Simulation summary

C4H9N9O5 (space group P-1) by r2SCAN+rVV10 => compression modulus 25 GPa
V6AuGa (space group Pm-3) by r²SCAN => compression modulus 148 GPa
La2GaP (space group Cmcm) by r2SCAN+rVV10 => compression modulus 64 GPa
Ti3Fe2Ga3 (space group P-62m) by r²SCAN => compression modulus 117 GPa
LuYO2(O2) (space group Cm) by r²SCAN => compression modulus 165 GPa
MgPdAgGa (space group F-43m) by r²SCAN => compression modulus 110 GPa
NdCr2Si2 (space group I4/mmm) by r²SCAN => compression modulus 97 GPa
Pt5Cu4Zn (space group P4/mmm) by r²SCAN => compression modulus 211 GPa
RbY2InSe4 (space group P-6m2) by r2SCAN+rVV10 => compression modulus 42 GPa
Sc3Ir2Cu (space group P4/mmm) by r²SCAN => compression modulus 141 GPa
MnB4 (space group Pnnm) by r²SCAN => compression modulus 280 GPa; vs observed: MnB4 (monoclinic, Peierls-distorted, P21/c): bulk modulus 254 GPa (synchrotron powder X-ray diffraction in diamond anvil cell)
double perovskite Ba2ScSbO6 by r²SCAN => compression modulus 154 GPa